Computed values

compound; space group; case; expt.; functional; remark; result
tetradymite-type Sb2SeTe2; R-3m; +1.5% shear strain between [11-20] and [0001]; -; PBE+D3(BJ); -; frequency of the lowest Γ-point optical mode (negative values denote imaginary frequencies) 47.74 cm-1
ordered CdS0.5Se0.5; P3m1; -; -; MACE-MPA-0 (machine-learned potential); -; "G_Hill 13.86 GPa; aggregate Young's modulus Y (VRH) 37.63 GPa; second-order elastic constant C11 62.15 GPa; second-order elastic constant C12 37.08 GPa; second-order elastic constant C13 30.27 GPa; second-order elastic constant C33 78.34 GPa"
Ni; Fm-3m; -; C11 = 247 GPa (fcc), C12 = 147.3 GPa (fcc), C44 = 125 GPa (fcc), Poisson's ratio = 0.3 (fcc), longitudinal speed of sound = 5600 m/s (298 K), transverse speed of sound = 2.98 km/s (polycrystal, ultrasonic); LDA; -; "second-order elastic constant C11 360.9 GPa; second-order elastic constant C12 216.8 GPa; second-order elastic constant C44 166.2 GPa; Voigt-Reuss-Hill Poisson ratio ν_VRH 0.305; polycrystalline P-wave velocity 6.582 km/s; polycrystalline transverse sound velocity 3.488 km/s"
BiSbTe3; -; isolated sheet, in-plane strain: +1.5%, biaxial; -; WC; -; ionization potential 5.3 eV
Sn5S3Se7; P3m1; +1.5% biaxial strain in the (0001) plane; -; LDA; -; volume 24 Å^3/atom
CoPd3GeSi3; Pm; +2% (001) biaxial strain, out-of-plane dimension fixed; -; PBEsol; -; "DOS near EF (about ±0.2 eV) 0.295 states/eV per atom; energy relative to the unstrained structure 12.77 meV atom⁻¹; mean in-plane stress σ∥ (positive = tensile) 6.900 GPa"
GeHf5N8; I-4; (001) in-plane biaxial strain of -1.5%; -; PBE; -; volume 15 Å^3/atom
AuCoSn2; P3m1; (0001) in-plane biaxial strain of +1.5%; -; PBEsol; -; "energy relative to the unstrained structure 3.802 meV atom⁻¹; mean in-plane stress σ∥ (positive = tensile) 2.426 GPa"
cubic K2SnBr6; Fm-3m; +1.5% biaxial strain in the (001) plane; -; HSE06; -; calculated Eg^dir 2.136 eV
trigonal Se; P3221; -; -; LDA; -; effective mass of electrons 0.08 m_e
CuIn2Sn2; I4/mmm; -; -; AM05; -; calculated band-gap energy 0.0 eV
VMn3P4O16; Pm; -; -; PBE+U; -; volume 12 Å^3/atom
BiNbO4; I-4m2; -; BiNbO4 (P-1): volume = 13.55 Å³/atom (diffraction); PBE; -; volume 16 Å^3/atom
LiNiSn2; P-3m1; -; -; PBE; without LO-TO splitting; highest Γ-point phonon frequency 340 cm-1
tetragonal PbTiO3; -; -; -; r²SCAN; doubtful: it includes the strain energy of another functional's geometry; energy relative to the I4/m phase -1.67 meV atom⁻¹
AgFeSi2O6; C2/c; -; -; PBE+U; -; net spin moment 0.0 μB/atom